Computed values

formula	symmetry	case	observed	method	volume in RPBE [Å³ per atom]	formation energy in RPBE [eV per atom]
TaRu	P4/mmm	compare: elements	volume 15.79 Å³/atom (diffraction)	RPBE	16.23	-0.315